First-principles data

- AgAl2S4 (I4/mmm): DFT (PBE) formation energy per atom -0.05 eV per atom
- In2Te5 (I4/m): DFT (PBEsol) atomic volume 33.2 Å^3/atom [experimental value: In2Te5 (C2/c): volume = 35.19 Å³/atom (diffraction)]
- zirconium molybdenum nitride (ZrMoN₂) (P6̄m2, no. 187), +2% biaxial strain parallel to (101̄0), zero out-of-plane strain: SevenNet-0 (machine-learned potential) energy relative to the unstrained structure 17.71 meV atom⁻¹, average of the two in-plane principal stresses (tension taken as positive) 12.33 GPa
- CsAsTe₂ (P4/mbm, no. 127): WC calculated band gap Eg 0.00 eV
- ordered Sn₀.₂₅Si₀.₇₅ (P4̄m2, no. 115): SCAN calculated lowest direct bandgap 0.730 eV
- ordered Sc₀.₅Ga₀.₅N (P4̄m2, no. 115), uniaxial [100] strain of +4.5%: GW (G₀W₀@PBEsol) calculated band gap Eg 2.79 eV
- TiSiO₄ (P2, no. 3), pressure: 5 GPa: DFT (r2SCAN) crystallographic density Dx 2.827 g/cm³, avg. NN distance rNN 1.681 Å, shortest Si–neighbor distance in the first coordination shell 1.609 Å, longest Si bond length in the first coordination shell 1.635 Å, ΔV/V -15.86 %
- neodymium manganese silicide (NdMn₂Si₂) (I4/mmm, no. 139): LAK magnetic moment per atom 1.52 Bohr magnetons per atom [experimental value: saturation moment per atom = 1.03 μB (ThCr2Si2 type, powder, 4.2 K, at 20 kOe, Faraday method)]